Simulation summary

SevenNet-l3i5 (machine-learned potential) gives NbTa2Si6 (space group C222, no. 21) (+2% biaxial strain in the (001) plane) a volume of 15 Å^3/atom. PBE predicts that TiZrBa2O6 (space group P4/mmm, no. 123) (+1.5% biaxial strain in the (001) plane) has a volume of 14 Å^3/atom. PBEsol predicts that MnP-type platinum silicide has a volume of 15 Å^3/atom. Measurements on it find a volume of 14.79 Å³/atom (diffraction). PET-OMat-S (machine-learned potential) predicts that Tl2Sc3La3C2 (space group P-4m2, no. 115) (+1.5% biaxial strain in the (001) plane) has a volume of 24 Å^3/atom. PBEsol predicts that Ca4PtO6 (space group R-3c) has a volume of 13 Å^3/atom. When it is measured, the volume is 12.87 Å³/atom (296 K, diffraction). MACE-MPA-0 (machine-learned potential) predicts that wurtzite MgSe (space group P63mc) has a volume of 27 Å^3/atom. PBE gives delta-Ga3Ni5 (+3% uniaxial strain along [100]) a volume of 12 Å^3/atom. Experiment gives unstrained Ga3Ni5 (Cmmm) a volume of 11.92 Å³/atom (diffraction). PBE gives Ni2GeSi (space group Pmc2_1, no. 26) (-1.5% uniaxial strain along [010]) a volume of 13 Å^3/atom. CHGNet 0.3.0 (machine-learned potential) predicts that Ruddlesden-Popper ZrSr2O4 (space group I4/mmm, no. 139) has a volume of 16 Å^3/atom. PBEsol predicts that niobium mononitride (NbN) (space group Fm-3m, no. 225) (remark: doubtful) has a volume of 10 Å^3/atom. Measurements on it find a volume of 10.50 Å³/atom (diffraction). r2SCAN+D3(BJ) predicts that CdMgPI (space group P3m1, no. 156) (+0.5% biaxial strain in the (0001) plane) has a volume of 31 Å^3/atom. rev-vdW-DF2 gives tungstenite (tungsten disulphide) (space group P6_3/mmc, no. 194) a volume of 18 Å^3/atom. Experimentally, it has a volume of 17.68 Å³/atom (diffraction). GFN1-xTB (tight binding) predicts that α-gallium(III) nitride (+3% biaxial strain in the (0001) plane) has a volume of 14 Å^3/atom. In experiments on unstrained GaN (P63mc), the volume is 11.52 Å³/atom (diffraction). PBEsol predicts that NbInS4 (space group I-4, no. 82) has a volume of 26 Å^3/atom. PET-OMAD-S (machine-learned potential) gives Nb3TaN4 (space group P-6m2, no. 187) (+0.75% uniaxial strain along [0001]) a volume of 11 Å^3/atom. r2SCAN+D3(BJ) gives B2 MgAu (space group Pm-3m) (at 15 GPa) a volume of 15 Å^3/atom. Experimentally, MgAu (Pm-3m) at ambient pressure has a volume of 17.31 Å³/atom (diffraction).